DFT results

crystal & space group & system & method & remark & result & expt. \\
\hline
STF-type SiO2 at 320 K and 2 bar & - & Cl2 alone & VASP (rev-vdW-DF2) & - & negative of the adsorption enthalpy 32.3 kJ mol⁻¹; intracrystalline diffusion barrier 2.74 RT & - \\
Ge: germanium with 4 O and 1 Sn added, and 1 Ge removed, structure 1abbd4 & - & - & r2SCAN & - & energy relative to the initial configuration -0.66 eV & - \\
B-doped Si (N_B = 1 × 10¹⁷ cm⁻³, strain ε = +0.165%) & - & - & VASP (PBEsol) & the next with an even envelope & splitting ΔE to the next level 10.8 meV & - \\
rhombohedral GeSe & R-3m & - & r²SCAN+D4 & - & V/N 24.0 Å3/atom & GeSe (Pnma): volume 22.91 Å³/atom (diffraction) \\
GaP:Be (N_Be = 10^18.8 cm⁻³, T_growth = 900 °C, anion share = 0.4) & - & - & VASP (PBEsol) & - & base-10 logarithm of the hole concentration per cm³ 18.80; base-10 logarithm of the equilibrium solubility in cm⁻³ 20.44; thermodynamic supersaturation -0.769 eV & - \\
trigonal ScHfV2Si2(10-12) surface & P-3m1 & - & r2SCAN & - & surface energy per unit area 1.55 J/m^2 & - \\
orthorhombic LiSrBi & Pnma & - & r²SCAN+rVV10 & - & ΔE_f -1.01 eV atom⁻¹ & - \\
trigonal NaSrPO4 & P3m1 & - & r2SCAN & - & crystal density 3.80 g/cm³; decomposition energy (negative if stable) 10 meV/atom; energy of cohesion 5.37 eV atom⁻¹ & - \\
crystal of silicon grown at 1200 °C with gallium impurities at a density of 10^17.8 cm⁻³ & - & - & our DFT code (r²SCAN) & - & base-10 logarithm of the hole concentration per cm³ 17.72; thermodynamic supersaturation -1.09 eV & - \\
orthorhombic YBiO2Br2 & Pmma & - & r²SCAN+rVV10 & - & self-trapping energy for holes 0.05 eV; separation between the STH level and the top of the valence band 0.83 eV & - \\
C in Si(001) under Sb at Δμ = −0.45 eV & - & - & r2SCAN & - & surface energy per unit area 0.775 J/m^2; chemical potential Δμ at clearing -1.07 eV; separation from the nearest phase boundary 0.62 eV; energy of the segregated relative to the unsegregated state 0.145 eV & - \\
NbN gate on 1.4 nm HfO2 with a 0.8 nm SiO2 interfacial layer (1 C + 2 N in the O plane, 3 Hf + 1 Y in the contact plane, 4 C in the 2nd plane) & - & - & PBEsol & - & work of separation W_sep 7.95 J/m^2 & - \\
Gd2SnI2 & P-3m1 & - & HSE06+D3 & - & ΔE_f -1.26 eV atom⁻¹ & - \\
γ-ZrH & - & - & r²SCAN+rVV10 & - & total magnetic moment per atom 0.00 μ_B/atom & - \\
CaRhGe & Pnma & - & r2SCAN & - & V/N 18.9 Å3/atom & - \\
20-micron 4H-BP layer with 7E15/cm³ doping & - & - & PBE bands corrected to HSE06 with PBE electron-phonon scattering, in an energy-diffusion equation & - & E-field for an electron avalanche coefficient of 10⁴ cm⁻¹ 1.26 MV/cm & - \\